{"formula": "tetragonal ScPtCu2", "sg": "P4/mmm", "xc": "SevenNet-0 (machine-learned potential)", "remark": "doubtful: it relaxed to a cell whose proportions differ from the given one's by over 8%; without LO-TO splitting", "ω_max(Γ) [cm-1]": 203}
{"formula": "tetragonal VHfTaO6", "sg": "P42nm", "xc": "SevenNet-l3i5 (machine-learned potential)", "remark": "without LO-TO splitting", "ω_max(Γ) [cm-1]": 795}
{"formula": "rhombohedral BaCa2Cu2Si2", "sg": "R-3m", "xc": "MACE-MPA-0 (machine-learned potential)", "remark": "without LO-TO splitting", "ω_max(Γ) [cm-1]": 210}
{"formula": "Ag2SrCaMg2Si2N6", "sg": "C2", "xc": "MACE-MPA-0+D3(BJ) (machine-learned potential)", "remark": "without LO-TO splitting", "ω_max(Γ) [cm-1]": 833}
{"formula": "trigonal Ti2CoPd2Si4", "sg": "P-3m1", "xc": "DFT (PBEsol)", "remark": "without LO-TO splitting", "ω_max(Γ) [cm-1]": 331}
{"formula": "monoclinic Pt2SnSi", "sg": "P21/m", "xc": "MACE-MPA-0 (machine-learned potential)", "remark": "without LO-TO splitting", "ω_max(Γ) [cm-1]": 303}
{"formula": "AgRbLi2Te2", "sg": "P4mm", "xc": "MACE-MPA-0 (machine-learned potential)", "remark": "without LO-TO splitting", "ω_max(Γ) [cm-1]": 395}
{"formula": "orthorhombic TaTiMn", "sg": "Imma", "xc": "SevenNet-l3i5 (machine-learned potential)", "remark": "without LO-TO splitting", "ω_max(Γ) [cm-1]": 339}
{"formula": "Zr2NbCo2", "sg": "Immm", "xc": "r2SCAN meta-GGA", "remark": "without LO-TO splitting", "ω_max(Γ) [cm-1]": 247}
{"formula": "monoclinic K2PdCd2Cl8", "sg": "C2/m", "xc": "r2SCAN meta-GGA", "remark": "without LO-TO splitting", "ω_max(Γ) [cm-1]": 338}
{"formula": "rhombohedral Ca2ZnSO6", "sg": "R-3", "xc": "MACE-MPA-0 (machine-learned potential)", "remark": "without LO-TO splitting", "ω_max(Γ) [cm-1]": 707}
{"formula": "monoclinic Au2HgSiSSe3", "sg": "Cm", "xc": "r2SCAN meta-GGA", "remark": "doubtful: it relaxed to a cell whose proportions differ from the given one's by over 8%; without LO-TO splitting", "ω_max(Γ) [cm-1]": 490}
{"formula": "LaGa2", "sg": "P6/mmm", "case": "+2% uniaxial strain along [1-100]", "xc": "PET-OMat-S (machine-learned potential)", "remark": "without LO-TO splitting", "ω_max(Γ) [cm-1]": 228}
{"formula": "orthorhombic SrCr2NiF8", "sg": "Cmmm", "xc": "DFT (PBEsol)", "remark": "without LO-TO splitting", "ω_max(Γ) [cm-1]": 465}
{"formula": "tetragonal CO2", "sg": "P42/mnm", "case": "at 0.5 GPa", "xc": "HSE06+D3", "remark": "without LO-TO splitting", "ω_max(Γ) [cm-1]": 2433, "experiment": "CO2 (alpha-CO2 (cubic), Pa-3): highest zone-centre phonon = 2344 cm⁻¹ (film, 65 K, infrared transmission spectroscopy)"}
{"formula": "cubic Cs4MoS4", "sg": "P-43m", "xc": "DFT (PBEsol)", "remark": "without LO-TO splitting", "ω_max(Γ) [cm-1]": 362}
{"formula": "tetragonal Sr2Pd3MgBi4", "sg": "P-4m2", "xc": "SevenNet-0 (machine-learned potential)", "remark": "without LO-TO splitting", "ω_max(Γ) [cm-1]": 225}
{"formula": "cubic CdZn7", "sg": "Fm-3m", "xc": "MACE-MPA-0 (machine-learned potential)", "remark": "without LO-TO splitting", "ω_max(Γ) [cm-1]": 161}
{"formula": "rhombohedral Ga2Al5P4As3", "sg": "R3m", "xc": "PET-MAD-S 1.6 (machine-learned potential)", "remark": "without LO-TO splitting", "ω_max(Γ) [cm-1]": 458}
{"formula": "Ni3In2Sn3", "sg": "R-3m", "xc": "HISS", "remark": "without LO-TO splitting", "ω_max(Γ) [cm-1]": 275}
{"formula": "cubic PtCuGaMg", "sg": "F-43m", "xc": "HSE06 hybrid DFT", "remark": "without LO-TO splitting", "ω_max(Γ) [cm-1]": 290}
{"formula": "monoclinic Ir4Rh2NiAl7", "sg": "C2/m", "xc": "DFT (PBEsol)", "remark": "without LO-TO splitting", "ω_max(Γ) [cm-1]": 384}
{"formula": "trigonal Cr4ZrSe8", "sg": "P-3m1", "xc": "SevenNet-l3i5 (machine-learned potential)", "remark": "without LO-TO splitting", "ω_max(Γ) [cm-1]": 291}
{"formula": "rhombohedral Al7P5Sb2", "sg": "R3m", "xc": "GFN1-xTB (tight binding)", "remark": "without LO-TO splitting", "ω_max(Γ) [cm-1]": 457}
{"formula": "Zr2FeIn", "sg": "P4/mmm", "xc": "PET-OMat-S (machine-learned potential)", "remark": "without LO-TO splitting", "ω_max(Γ) [cm-1]": 205}
{"formula": "CaSi2", "sg": "P4332", "xc": "PET-OMAD-S (machine-learned potential)", "remark": "without LO-TO splitting", "ω_max(Γ) [cm-1]": 471, "experiment": "CaSi2 (layered Zintl phase, R-3m): highest zone-centre phonon = 415 cm⁻¹ (powder, Raman spectroscopy)"}
{"formula": "rhombohedral Na2RuBr6", "sg": "R-3", "xc": "rev-vdW-DF2", "remark": "without LO-TO splitting", "ω_max(Γ) [cm-1]": 232}
{"formula": "Pb2FeMoO6", "sg": "Fm-3m", "xc": "MACE-MPA-0 (machine-learned potential)", "remark": "without LO-TO splitting", "ω_max(Γ) [cm-1]": 711}
{"formula": "V3Co2", "sg": "C2/c", "xc": "DFT (PBEsol)", "remark": "without LO-TO splitting", "ω_max(Γ) [cm-1]": 305}
{"formula": "monoclinic MgSn2PbTe4", "sg": "P2/m", "xc": "PET-MAD-S 1.6 (machine-learned potential)", "remark": "without LO-TO splitting", "ω_max(Γ) [cm-1]": 164}
{"formula": "tetragonal Pb4HgS3Se2", "sg": "I4/mmm", "xc": "MACE-MPA-0 (machine-learned potential)", "remark": "without LO-TO splitting", "ω_max(Γ) [cm-1]": 285}
{"formula": "monoclinic In2Ga3P5", "sg": "Cm", "xc": "PET-OMat-S (machine-learned potential)", "remark": "without LO-TO splitting", "ω_max(Γ) [cm-1]": 356}